DFT results

Nb₂CN (Imm2), neutral vacancy on the Nb sublattice, 32-site supercell, all Δμ = 0 relative to the elemental phases by r2SCAN meta-GGA (remark: doubtful: it includes the strain energy of another functional's geometry) => formation energy E_f 4.29 eV
WSiC₂ (112̄0) (P3m1), slab thickness = 4.7 Å by DFT (PBE) => average nearest-neighbor distance 1.876 angstrom, film thickness (nucleus to nucleus) 3.261 angstrom, smallest interatomic separation 1.825 angstrom
ZrN (P6₃/mmc), Hf substitutional on Zr, Hf doping level: 25% by DFT (PBE) => electronic DOS in a window of about ±0.4 eV centered on the Fermi energy 0.285 states/eV per atom
MoZrTe₄ (P2₁/m), neutral vacancy on the Te sublattice (site 4 of 4), 24-atom host supercell by r2SCAN+rVV10 => electronic DOS in a window of about ±0.4 eV centered on the Fermi energy 0.407 states/eV per atom
Ga2Al2P3As (Cm), (010) surface, 7.9 Å film by HSE06@PBE => computed smallest direct gap 2.329 eV
Cu (Fm-3m), neutral Cu vacancy, 27-atom cell, from the pure elements by GFN1-xTB (tight binding) => formation energy E_f 0.17 eV; vs measured: Cu (fcc, Fm-3m): vacancy formation energy = 1.18 eV (dilatometry and X-ray lattice expansion)
Zn₃Cd₂MgO₆ (R3) by SevenNet-l3i5 (machine-learned potential) => S-wave velocity of the polycrystalline material 2.382 km s⁻¹, Debye temperature from elastic wave velocities 333.2 K
Sr2ZnN2 (I4/mmm) by PW91 (remark: doubtful) => direction-averaged hole mass mh (harmonic mean) 0.794 mₑ
Pb4SnS4Se (I4mm), (100) surface, 8.5 Å film by r2SCAN+rVV10 => conduction band minimum below the vacuum level 3.39 eV
Ir₃MnSi₄ (R3) by r2SCAN meta-GGA => magnetization M 0.27 μ_B/atom
WNbS₄ (P6̄m2), Cl substitutional on S (next to 3 W), 25% Cl-doped, under +3% (0001) epitaxial strain by DFT-LDA => electronic DOS in a window of about ±0.4 eV centered on the Fermi energy 0.721 states/eV per atom
BiSbSe3, sheet by HSEsol (remark: doubtful) => conduction band minimum below the vacuum level 5.16 eV
BaS₂ (C2/c) by DFT (PBE) => computed largest energy gap near the Fermi level 1.527 eV, computed E_gap (HOMO-LUMO) 1.527 eV; vs measured: BaS2 (C2/c): band gap = 2.72 eV (nanostructure, diffuse reflectance)
Sn3Si2GeO12 (P2) by r2SCAN meta-GGA (remark: doubtful) => direction-averaged hole mass mh (harmonic mean) 3.173 mₑ
Ti3Ir3GeSi2 (P3) by DFT (PBEsol) => a-axis length 6.329 angstrom, unit-cell edge length c 3.758 angstrom
MgSn3O4 (I4mm), neutral O vacancy, 32-atom cell, from the pure elements by MACE-MPA-0+D3(BJ) (machine-learned potential) => formation energy E_f 4.12 eV
Al₄MoTi (Amm2), W substitutional on Ti, ε_biaxial = -1%, strain plane (010) in the ordered-cell basis, W doping level 16.7% by DFT (PBEsol) => electronic DOS in a window of about ±0.4 eV centered on the Fermi energy 0.612 states/eV per atom
hexagonal GdCl₃, Sr substitutional on Gd, Sr doping level: 16.7% by DFT (PBE) => a-axis length 7.714 angstrom, unit-cell edge length c 4.063 angstrom, mean distance between the dopant and its 9 nearest neighbours 3.026 angstrom, ΔV_atom/V_atom 4.227 %
MgCrO4 (I41/amd), (110) surface, 9.4 Å film by DFT (PBEsol) (remark: doubtful) => conduction band minimum below the vacuum level 5.74 eV
Zr₄HfO₁₀ (I4/m), vanadium substitutional on Hf, 1/4 substitution by WC (remark: doubtful: it includes the strain energy of another functional's geometry) => ΔE_sub 5.04 eV
V₃B₂ (P4/mbm), Ti substitutional on vanadium (6-fold site), 1/18 substitution by DFT (PBEsol) => ΔE_sub 0.28 eV
AlScIn₂N₄ (010) (Cm), slab thickness = 8.6 Å by PET-OMat-S+D3(BJ) (machine-learned potential) => specific surface energy 1.70 J m-2
MnK₆O₄ (P6₃mc), neutral vacancy on the O sublattice (8-fold site), 44-atom host supercell by HSE06 hybrid DFT => net spin magnetic moment per cell 20 Bohr magnetons, largest local spin magnetic moment μ_spin 3.914 Bohr magnetons
CrSiTe₃ (R3̄) by r2SCAN+rVV10 => largest local spin magnetic moment μ_spin 3.315 Bohr magnetons; vs measured: ordered moment = 2.86 μB (layered rhombohedral, single crystal, for Cr, 2 K, dc magnetization)
InAlN2 (P3m1), neutral Al vacancy, 36-atom cell by AM05 (remark: doubtful: the moment doesn't fit the electron count, so bands are partly filled on this k-mesh) => computed largest energy gap near the Fermi level 0.850 eV, computed E_gap (HOMO-LUMO) 0.000 eV; vs measured: Al0.5In0.5N (alloy, wurtzite, P63mc): optical gap = 2.56 eV (film, sputtered on sapphire, degenerate n-type 10^20-10^21 cm-3, Burstein-Moss shifted)
WV (010) (Cmmm), slab thickness = 6.6 Å by DFT-LDA => electronic DOS in a window of about ±0.2 eV centered on the Fermi energy 1.136 states/eV per atom
Pt₂CoSi₆ (Immm) by DFT (PBE) => enthalpy of formation -0.41 eV/atom
Mg3ZnHg2O6 (C2) by DFT (PBEsol) => atomic volume 13.5 Å³/atom
Mo₄Ta (010) (Fmmm), slab thickness = 9.1 Å by SevenNet-l3i5 (machine-learned potential) => specific surface energy 2.42 J m-2
PtSe2, sheet by DFT (PBE) => conduction band minimum below the vacuum level 4.24 eV
tetragonal CsHF₂ (100), slab thickness = 12.2 Å by CHGNet 0.3.0 (machine-learned potential) => specific surface energy 0.14 J m-2
W₂SeTe₃ (C2/m), two-dimensional (2D) nanosheet, 2-layer by HSE06@PBE => computed energy gap 1.48 eV